Simulation summary

Task: estimate the PBEsol result for reidite (ZrSiO4) (I41/a) (+2% biaxial strain in the (100) plane, other dimensions held).
Answer: static dielectric constant 16.9
When unstrained ZrSiO4 (phase not stated) is measured, the static permittivity is 12.6 (at 1 MHz).

Task: estimate the r²SCAN result for BiKTe2 (R-3m, No. 166) (under biaxial strain of +1.6% in the (0001) plane, other dimensions fixed).
Answer: static dielectric constant 41.1

Q: What does PBE+D3(BJ) give for ZrS2 (P-3m1) (-2.25% biaxial strain in the (0001) plane, other dimensions held)?
A: The static dielectric constant is 39.1.
Measurements on unstrained ZrS2 (P-3m1) find a static permittivity of 34.5 (in the basal plane, infrared reflectivity).

Q: What does r²SCAN give for CrO5Pb2 (C2/m, No. 12) (+1.6% uniaxial deformation along [100])?
A: The static dielectric constant is 27.4.

Task: estimate the PBE result for ZrSiN2O (Cc).
Answer: static dielectric constant 9.4

Task: estimate the r2SCAN+D3(BJ) result for anti-CdCl2-type Cs2O (R-3m) (+2.4% biaxial strain in the (0001) plane, other dimensions held).
Answer: static dielectric constant 11.3

Q: What does PBE+D3(BJ) give for 1T-hafnium disulfide (shear strain of +2.25% between the [1-100] and [0001] directions)?
A: The static dielectric constant is 30.2.
Experimentally, unstrained HfS2 (CdI2 type, P-3m1) has a static permittivity of 20.5 (in the basal plane, 298 K, infrared reflectance).

Q: What does PBEsol give for ordered Ga0.5Al0.5N (P4/mmm, No. 123)?
A: The static dielectric constant is 30.4.

Q: What does PBE give for ordered ZnS0.5Se0.5 (P3m1, No. 156) (biaxially strained by +1.5% in the (0001) plane)?
A: The static dielectric constant is 10.3.

Q: What does PBEsol give for wurtzite aluminum arsenide (P6_3mc, No. 186) (biaxially strained by -1.5% in the (0001) plane)?
A: The static dielectric constant is 11.4.
Measurements on unstrained AlAs (zincblende, F-43m) find a static permittivity of 10.06.

Q: What does LDA give for ordered Sc0.5Ga0.5N (R-3m, No. 166)?
A: The static dielectric constant is 43.4.

Task: estimate the PBEsol result for sodium scandium tetrafluoride (R-3m, No. 166).
Answer: static dielectric constant 13.3

Q: What does PBEsol give for Bi2InO6Sc (R-3, No. 148)?
A: The static dielectric constant is 41.8.

Q: What does PBE give for w-boron nitride (P6_3mc, No. 186) (+1.2% uniaxial deformation along [1-100])?
A: The static dielectric constant is 6.9.
As measured, unstrained BN (cubic) has a static permittivity of 7.1 (polycrystal, 298 K, hot-pressed compact of crystallites, infrared reflectivity oscillator analysis).

Task: estimate the PBE result for lanthanum oxide (P6/mmm, No. 191) (starting from the P321 structure).
Answer: static dielectric constant 22.6
In the lab, La2O3 (hexagonal, P-3m1) shows a static permittivity of 30.

Task: estimate the PBEsol result for LuO3Y (P-3m1, No. 164).
Answer: static dielectric constant 19.2

Q: What does PBE give for gallium oxide (Pbcn, No. 60)?
A: The static dielectric constant is 18.0.
When Ga2O3 (C2/m) is measured, the static permittivity is 10.2.

Task: estimate the PBE result for CCdFKO3 (P-6m2, No. 187) (remark: doubtful).
Answer: static dielectric constant 13.5

Q: What does PBE+D3(BJ) give for ordered In0.5Ga0.5S (P6_3mc, No. 186) (remark: doubtful)?
A: The static dielectric constant is 9.4.

Q: What does r²SCAN give for scandium nitride (F-43m, No. 216) (keeping the GaN lattice)?
A: The static dielectric constant is 10.8.
Experimentally, ScN (Fm-3m) has a static permittivity of 29.5 (film, spectroscopic ellipsometry).

Q: What does PBEsol give for yttrium orthoaluminate (R-3c, No. 167) (biaxially strained by -0.5% in the (0001) plane)?
A: The static dielectric constant is 62.1.
When unstrained YAlO3 (orthorhombic, Pnma) is measured, the static permittivity is 16 (at 1 MHz).

Task: estimate the LDA result for ordered K0.5Na0.5H (P4/mmm, No. 123) (shear strain of +4.5% between the [110] and [001] directions).
Answer: static dielectric constant 92.0

Task: estimate the PBE+D3(BJ) result for rhombohedral antimony triiodide (under biaxial strain of +1% in the (0001) plane, other dimensions fixed).
Answer: static dielectric constant 16.3
Measurements on unstrained SbI3 (R-3) find a static permittivity of 9.1 (at 3.75e8 Hz).

Task: estimate the PBE+D3(BJ) result for ordered WS0.5Se1.5 (Pmn2_1, No. 31) (biaxially strained by -0.75% in the (001) plane).
Answer: static dielectric constant 12.9

Task: estimate the PBEsol result for KI (Fm-3m) (-1.5% uniaxial strain along [110]).
Answer: static dielectric constant 5.4
Experiment gives unstrained KI (cubic, Fm-3m) a static permittivity of 5.1.

Task: estimate the LDA result for CsCl-type CsI (Pm-3m).
Answer: static dielectric constant 7.0
In experiments on it, the static permittivity is 6.59.

Q: What does LDA give for rock-salt CsCl (Fm-3m)?
A: The static dielectric constant is 5.4.
When CsCl (phase not stated) is measured, the static permittivity is 7.2 (single crystal, low frequency).

Task: estimate the r²SCAN result for RbKCl2 (P4/mmm) (+1% uniaxial strain along [100]).
Answer: static dielectric constant 5.2

Q: What does PBEsol give for wurtzite CdS (P63mc) (+1.2% biaxial strain in the (11-20) plane) (remark: doubtful)?
A: The static dielectric constant is 9.8.
As measured, unstrained CdS (P63mc) has a static permittivity of 8.9 (300 K).

Task: estimate the PBEsol result for strontium stannate (Imma, No. 74) (biaxially strained by -1.5% in the (001) plane).
Answer: static dielectric constant 17.5
When unstrained SrSnO3 (perovskite, Pnma) is measured, the static permittivity is 18 (ceramic, 293 K, at 1 MHz).

Task: estimate the PBEsol result for ordered CdGe0.5Si0.5O3 (R3, No. 146) (+1.6% uniaxial deformation along [0001]).
Answer: static dielectric constant 13.7

Task: estimate the PBEsol result for tetragonal silicon disulfide (I-42d, No. 122).
Answer: static dielectric constant 7.9